When AgCuS in Cmcm is calculated with mBJ, the theoretical smallest direct gap is 0.554 eV. Experimentally, AgCuS (room-temperature orthorhombic (beta), Cmc21) has a band gap of 1.25 eV (powder, 300 K, diffuse reflectance).
We ran r²SCAN+D3(BJ) on SO₃ in P4̄2₁c (at p = 3 GPa) and found that its theoretical smallest direct gap is 6.308 eV.
We ran hybrid DFT (HSE06) on delafossite ScCuO2 in R-3m (+1.5% biaxial strain in the (0001) plane) and found that its theoretical band gap is 3.66 eV. Experimentally, unstrained ScCuO2 (3-layer polytype, R-3m) has an optical gap of 3.88 eV (powder, UV-vis absorption spectra).
When HgZnS2 in P63mc is calculated with DFT (PBEsol), the bulk modulus is 67 GPa.
We ran DFT (r2SCAN) on InGaZnO₄ in R3m and found that its lattice constant a is 3.319 Å, its lattice constant c is 25.81 Å, its density is 6.351 g/cm³, its mean distance to the nearest neighbour is 1.986 Å, its shortest distance from In to its first shell of neighbours is 2.191 Å and its longest distance from In to its first shell of neighbours is 2.197 Å. When InGaZnO4 (amorphous) is measured, the density is 5.9 g/cm³ (film, X-ray reflectivity).
When Sc₂Zn in I4/mmm is calculated with DFT (r2SCAN), the volume is 20.9 Å³ per atom.
We ran SevenNet-0 (machine-learned potential) on HfW4Si3C8 in P3m1 (+1.5% biaxial strain in the (0001) plane) (remark: doubtful: it relaxed to a cell whose proportions differ from the given one's by over 8%) and found that its volume is 11.4 Å³ per atom.
We ran PET-OMat-S (machine-learned potential) on Co₂WSi₃ in P4̄m2 (biaxially strained by +0.8% in the (001) plane) and found that its energy relative to the unstrained cell is 1.586 meV/atom and its mean in-plane stress, positive in tension is 2.327 GPa.
We ran DFT (PBEsol) on Ti4C3Pb in R-3m and found that its energy of formation is -0.79 eV per atom.
We ran DFT (r2SCAN) on Zr₂PtNi₃In₂ in P4̄m2 and found that its energy of formation is -0.55 eV per atom.
We ran DFT (PBEsol) on delta-VPO₅ and found that its lowest optical phonon at the zone centre (negative if imaginary) is -25.23 cm⁻¹, its mean electronic relative permittivity is 4.063, its long-wavelength refractive index (mean over directions) is 2.016 and its birefringence (extraordinary less ordinary index) is 0.180.
We ran PET-OMat-S (machine-learned potential) on Ta₂Al in I4/mmm and found that its energy of formation is -0.13 eV per atom. Experimentally, Ta2Al (P42/mnm) has a formation enthalpy of -34.2 kJ/mol (298 K, Knudsen effusion mass spectrometry).
When hexagonal diamond Si (biaxially strained by -1.2% in the (112̄0) plane) is calculated with PET-OMat-S (machine-learned potential), the volume is 20.1 Å³ per atom. In experiments on unstrained Si (Fd-3m), the volume is 20.02 Å³/atom (298 K, diffraction).
We ran DFT (PBEsol) on vacancy-ordered double perovskite Cs₂HfBr₆ and found that its theoretical smallest direct gap is 3.182 eV.
When Sn₃Ge₃Se₅Te in P4mm is calculated with hybrid DFT (HSE06), the energy of formation is -0.24 eV per atom.
When C18H10Cl2 in P-1 is calculated with DFT (LDA), the hole mass (harmonic mean over directions) is 3.301 m_e.